First-principles data

DFT-PBEsol predicts that CaPtSn (10-10) (space group P-62m, #189) (slab thickness = 19.1 Å) has an electron work function of 3.1 eV.
PBEsol+DMFT predicts that Cr(Mo) in A15 Mo3Sn (space group Pm-3n, #223) (1/24 substitution) has a largest paramagnetic-state d-shell local moment at long times of 0.607 Bohr magnetons and a largest instantaneous d-shell magnetic moment of 2.190 Bohr magnetons.
PET-OMat-S (machine-learned potential) predicts that V(Si)^× (site 1 of 3) in Ge12Si3Sn (space group Pm, #6) (supercell size: 32 atoms, reference: pure elements) has a formation energy E_f of 2.2 eV.
DFT-PBEsol gives the (11-20) facet of scandium monosulfide (ScS) (space group P6_3/mmc, #194) (slab thickness = 7.2 Å) a γ_surf of 1.3 J/m^2.
DFT (LDA) gives PtTa5W4 (101) (space group P4/mmm, #123) (slab thickness = 12.7 Å) an average DOS within approximately ±0.2 eV of the Fermi level of 0.794 states/eV per atom.
DFT-HSE06 predicts that the (110) surface of AlN (space group P42/mnm) (9.4 Å film) has a calculated Eg^dir of 3.602 eV. Measurements on AlN (F-43m) find a smallest direct gap of 5.93 eV (film, spectroscopic ellipsometry).
DFT (LDA) predicts that the (101) surface of Rb2TeCl6 (space group I4/m) (17.7 Å film) has an ionization potential (IP) of 6.4 eV.
DFT-r2SCAN gives AsOY (space group Cm, #8) an average DOS within approximately ±0.4 eV of the Fermi level of 0.134 states/eV per atom.
DFT-HSE06 predicts that Si(Li) (site 3 of 3) in Li7O6Ta (space group R3, #146) (3.57% Si doping) (remark: doubtful: two programs disagree under PBEsol) has a maximum spin magnetic moment on a single atom of 0.386 Bohr magnetons.
optB86b-vdW gives CaIrPtSi2 (100) (space group P4/nmm, #129) (slab thickness = 8.2 Å) (remark: doubtful: it includes the strain energy of another functional's geometry) a γ_surf of 1.7 J/m^2.
r2SCAN+D4 predicts that CdHgTe5Zn3 (space group Cm, #8) has a calculated largest spacing between adjacent energy levels near the Fermi level of 0.811 eV and a calculated energy of the lowest unoccupied state relative to the highest occupied state of 0.811 eV.
r2SCAN+SOC gives In substituting for Nb (5-fold site) in Ba2Nb5O9 (space group P4/mmm) (1 in 10) an average DOS within approximately ±0.4 eV of the Fermi level of 0.202 states/eV per atom.
DFT-r2SCAN predicts that Cd2PSb3Sn2 (space group C2, #5) has a volume of 32 A^3/atom.
DFT-HSE06 predicts that Al2BRh6 (111) (space group Fm-3m, #225) (slab thickness = 4.5 Å) has a calculated bandgap energy of 0.0 eV.
DFT-r2SCAN predicts that LaPt3Sb (100) (space group I4mm, #107) (slab thickness = 10.4 Å) has an electron work function of 3.8 eV.
DFT (LDA) gives BaIn4Zn (space group Cmcm, #63) a calculated bandgap energy of 0.0 eV.